DFT results

Hf2TiV3In2C2 (Fmmm) was studied in vdW-DF2, where its atomic volume equals 16.3 Å3/atom.
Within DFT (PBEsol), Cs4TeSe (P4/mmm, #123) is found to have a Hill-averaged shear modulus G_H of 4.81 GPa, a VRH Young's modulus of 12.77 GPa, a C11 of 18.44 GPa, a C12 of 9.89 GPa and a C13 of 8.53 GPa.
Within MACE-MPA-0 (machine-learned potential), NiAuY (Imma, #74) (remark: without LO-TO splitting) is found to have a highest-frequency Γ mode without LO–TO splitting of 196 cm^-1.
AuInPd2 (P4/mmm) was studied in vdW-DF2, where its lowest Γ-point phonon frequency excluding acoustic modes (imaginary reported as negative) equals 75.04 cm^-1.
Within DFT (PBEsol), Al2GaInN4 (C2/m, #12) (at 4 GPa) is found to have an atomic volume of 9.5 Å3/atom.
Zn5RhCa (P4/mmm, #123) was studied in HSE06 hybrid DFT, where its lowest Γ-point phonon frequency excluding acoustic modes (imaginary reported as negative) equals -35.21 cm^-1.
Within r2SCAN meta-GGA, RhIrBaC2 (I-4m2, #119) (on the lattice of BaIrRhB2) is found to have a density of states within about 0.2 eV of the Fermi energy of 0.277 states/eV per atom, an isotropically averaged Drude plasma energy of 2.297 eV, a basal-plane Drude plasma energy ħω_p of 2.210 eV, a Drude plasma frequency for light polarized along c of 2.462 eV, a bulk resistivity × MFP, directional mean of 39.88 10⁻¹⁶ Ω m² and a basal-plane ρλ of 47.16 10⁻¹⁶ Ω m².
Within r2SCAN meta-GGA, In3BN3P (P3m1, #156) (+1% biaxial strain in the (11-20) plane) is found to have a unit-cell edge length a of 3.468 Å, a lattice parameter c of 11.63 Å, a density of 5.921 g/cm³, an avg. NN distance r_NN of 1.996 Å, a shortest In–neighbor distance in the first coordination shell of 2.146 Å and a first-shell In bond distance (max.) of 2.163 Å.
Within r2SCAN meta-GGA, Li3YSc2S3Te3 (P31m) is found to have a computed electronic band gap of 1.54 eV.
aluminum monoselenide (Immm, #71) was studied in DFT-LDA, where its density of states within about 0.4 eV of the Fermi energy equals 0.396 states/eV per atom.
silicon arsenide (I4mm, #107) was studied in r2SCAN meta-GGA, where its atomic volume equals 18.5 Å3/atom.
Within AM05, MoVF6 (R-3, #148) is found to have a magnetic moment of 0.62 μ_B/atom.
Within DFT (PBEsol), hafnium silicate (I4_1/amd, #141) (remark: without LO-TO splitting) is found to have a highest-frequency Γ mode without LO–TO splitting of 1007 cm^-1. In the lab, HfSiO4 (I41/amd) shows a highest zone-centre phonon of 1018 cm⁻¹ (Raman spectroscopy).
Within DFT (PBEsol), TaAgCs2Se4 (Fddd, #70) (+2% uniaxial strain along [010]) is found to have a static dielectric constant of 7.6.
Within DFT-LDA, Hf2GeS4Se2 (Cm, #8) (remark: doubtful: the gap is so narrow that the bands may be inverted) is found to have a conduction-band effective mass of 0.74 mₑ.
VNbTa10 (C2/m, #12) was studied in r2SCAN+rVV10, where its atomic volume equals 17.5 Å3/atom.